Calculated properties

Task: estimate the DFT-PBEsol result for Ta₃SiC₄ in #215.
Answer: volume 13.0 Å³/atom

Q: What does PET-OMAD-S (machine-learned potential) give for ScInGaN3 in Cm?
A: The volume is 13.6 Å³/atom.

Task: estimate the DFT-PBE result for YP (yttrium monophosphide) in #225.
Answer: volume 22.8 Å³/atom
In the lab, it shows a volume of 22.69 Å³/atom (diffraction).

Q: What does DFT-PBEsol give for In₂B₂N₃P in #156?
A: The volume is 12.1 Å³/atom.

Task: estimate the DFT-r2SCAN result for β-titanium.
Answer: volume 17.2 Å³/atom
Measurements on it find a volume of 17.68 Å³/atom (298 K, diffraction).

Task: estimate the PET-OMAD-S+D3(BJ) (machine-learned potential) result for WSSe in #8 (+1.5% uniaxial deformation along [010]).
Answer: volume 17.9 Å³/atom

Q: What does SevenNet-0+D3(BJ) (machine-learned potential) give for GaAlN₂ in #156?
A: The volume is 10.9 Å³/atom.

Task: estimate the DFT-PBEsol result for InAlAsSb in #156.
Answer: volume 28.8 Å³/atom

Task: estimate the DFT-PBEsol result for ZrMoCS in #187 ((0001)-plane biaxial strain: +1%).
Answer: volume 14.1 Å³/atom

Q: What does DFT-r2SCAN give for SnSi₇C₈ in #156 ((0001)-plane biaxial strain: +2.4%)?
A: The volume is 11.5 Å³/atom.

Q: What does DFT-PBEsol give for NdTaO₄ (neodymium tantalate) in #13?
A: The volume is 12.9 Å³/atom.
In the lab, NdTaO4 (C2/c) shows a volume of 13.12 Å³/atom (diffraction).

Q: What does r2SCAN+D3(BJ) give for TiF₂Cl₂ in #65 ((010)-plane biaxial strain: -1%)?
A: The volume is 22.1 Å³/atom.

Task: estimate the GFN1-xTB (tight binding) result for 2H-indium(III) arsenide.
Answer: volume 28.1 Å³/atom
When InAs (F-43m) is measured, the volume is 27.79 Å³/atom (diffraction).

Q: What does PET-MAD-S 1.6 (machine-learned potential) give for IrCo₂NiSi₈ in #123 (P = 4 GPa)?
A: The volume is 13.0 Å³/atom.

Task: estimate the SevenNet-l3i5 (machine-learned potential) result for HfWTi₂O₈ in #44 (-2.4% uniaxial deformation along [010]).
Answer: volume 11.5 Å³/atom

Q: What does DFT-PBEsol give for rock-salt GeS in Fm-3m?
A: The volume is 19.0 Å³/atom.
Experiment gives GeS (Pnma) a volume of 20.48 Å³/atom (diffraction).

Q: What does DFT (LDA) give for anti-NiAs-type niobium mononitride (NiAs-type starting geometry)?
A: The volume is 10.7 Å³/atom.
As measured, it has a volume of 10.55 Å³/atom (diffraction).

Q: What does PET-OMAD-S (machine-learned potential) give for A15 Nb₃Ga (-1.5% uniaxial deformation along [001])?
A: The volume is 16.7 Å³/atom.
In the lab, unstrained Nb3Ga (Pm-3n) shows a volume of 17.21 Å³/atom (diffraction).

Task: estimate the DFT-PBE result for In₃GaP₄ in #215.
Answer: volume 25.0 Å³/atom

Task: estimate the SevenNet-0 (machine-learned potential) result for RuCo₃Si₄ in #146 (-3% uniaxial deformation along [11̄00]).
Answer: volume 11.3 Å³/atom

Task: estimate the DFT-PBEsol result for GeHfCSn in #160.
Answer: volume 20.5 Å³/atom

Q: What does DFT-PBEsol give for HfNi₃Si₂Ge₂ in #6 (P = 3 GPa)?
A: The volume is 14.0 Å³/atom.

Task: estimate the PET-OMat-S (machine-learned potential) result for Sr₃CrN₃ in #176 (P = 5 GPa).
Answer: volume 18.5 Å³/atom

Task: estimate the SevenNet-l3i5 (machine-learned potential) result for Sb₂V₂P₃Cl₃ in #25.
Answer: volume 22.9 Å³/atom

Q: What does DFT-PBEsol give for PtCu₅ in #164?
A: The volume is 12.2 Å³/atom.

Task: estimate the WC result for MgZnO₂ in #166.
Answer: volume 9.6 Å³/atom

Task: estimate the PET-OMat-S (machine-learned potential) result for Li₄Fe₃NiO₈ in #166.
Answer: volume 9.2 Å³/atom

Task: estimate the PET-MAD-S 1.6+D3(BJ) (machine-learned potential) result for Cu₂GaAlO₄ in #164 (-1% uniaxial deformation along [0001]).
Answer: volume 10.2 Å³/atom

Task: estimate the PET-MAD-S 1.6+D3(BJ) (machine-learned potential) result for Hg₅S₃Se₂ in #160.
Answer: volume 27.1 Å³/atom

Q: What does DFT-PBE give for MoRuN₂ in #36 ((001)-plane biaxial strain: +2%)?
A: The volume is 10.2 Å³/atom.

Q: What does DFT-r2SCAN give for 2H-copper scandium oxide?
A: The volume is 12.7 Å³/atom.
Experiment gives it a volume of 12.78 Å³/atom (11 K, diffraction).

Q: What does DFT-PBE give for MgCuSSe in #156?
A: The volume is 22.2 Å³/atom.